{"compound": "HfZrBi2Br2", "system": "sheet, +1% biaxial strain in its plane", "method": "LDA", "computed VBM–CBM gap [eV]": 0.00}
{"compound": "MnI2", "space_group": "P-3m1", "method": "HSE06", "remark": "not the ground state", "computed VBM–CBM gap [eV]": 3.13, "observed": "MnI2 (P-3m1): band gap 4.4 eV (film, 1 layer, scanning tunnelling microscopy and spectroscopy)"}